formula, space group, method, result, measured
Ba4Ga3Pb, Pmm2, r²SCAN, mean density of states in a window of roughly ±0.2 eV centred on E_F 0.958 states/eV per atom, -
NaCl-type neptunium mononitride, -, HSE06, mean density of states in a window of roughly ±0.2 eV centred on E_F 0.468 states/eV per atom; spin polarization near the Fermi level 47.27 %; maximum local spin moment 2.999 μB, "ordered moment 1.4 μB (for Np, on a polycrystal)"